{"formula": "Bi₂FeAlO₆", "sg": "R3, no. 146", "case": "+3.38% [0001]/[112̄0] shear strain", "xc": "PET-OMat-S (machine-learned potential)", "energy relative to the unstrained cell [meV/atom]": 2.150, "shear stress [GPa]": 1.669}
{"formula": "Hg₂Mg₃S₄Se", "sg": "R3m, no. 160", "case": "under biaxial strain of +2% in the (0001) plane", "xc": "PBEsol", "volume [Å³ per atom]": 24.8}
{"formula": "Ba₂SrZr₃O₉", "sg": "Cmmm, no. 65", "xc": "MACE-MPA-0 (machine-learned potential)", "volume [Å³ per atom]": 15.2}
{"formula": "SnSi₅", "sg": "Imm2, no. 44", "case": "at 1 gigapascals", "xc": "optB86b-vdW", "remark": "doubtful", "mean electron mass [electron masses]": 0.27}
{"formula": "AgGaSSe", "case": "sheet, using the InGaSSe cell parameters", "xc": "BLYP", "density of states within about 0.2 eV of the Fermi level [states/eV per atom]": 0.757}
{"formula": "Sc₂La", "sg": "Fd3̄m, no. 227", "xc": "PBE", "lowest optical phonon at the zone centre (negative if imaginary) [cm⁻¹]": -122.4}
{"formula": "β-tetraphosphorus pentasulfide", "xc": "GLLB-SC", "remark": "doubtful", "hole mass (harmonic mean over directions) [m_e]": 1.586}
{"formula": "PtNi6", "sg": "C2/m", "case": "no spin", "xc": "WC", "remark": "doubtful", "density of states within about 0.4 eV of the Fermi level [states/eV per atom]": 1.960}
{"formula": "CuBiNH", "sg": "R3m", "xc": "LDA", "energy of formation [eV per atom]": 0.64}
{"formula": "HfNbGe₂O₈", "sg": "P4̄m2, no. 115", "xc": "LDA", "density of states within about 0.4 eV of the Fermi level [states/eV per atom]": 0.175}
{"formula": "GdVO4", "sg": "I41/amd", "case": "-1% biaxial strain in the (001) plane", "xc": "PBE", "lattice constant a [Å]": 7.207, "lattice constant c [Å]": 6.415, "density [g/cm³]": 5.426, "mean distance to the nearest neighbour [Å]": 1.824, "shortest distance from O to its first shell of neighbours [Å]": 1.721, "longest distance from O to its first shell of neighbours [Å]": 1.721, "experiment": "unstrained GdVO4 (I41/amd): a = 7.223, c = 6.374 Å (293 K, diffraction); unstrained GdVO4 (zircon, I41/amd): density 5.48 g/cm³ (single crystal)"}
{"formula": "AgBiO₂", "sg": "P4mm, no. 99", "xc": "SevenNet-l3i5+D3(BJ) (machine-learned potential)", "remark": "without LO-TO splitting", "top optical phonon [cm⁻¹]": 390}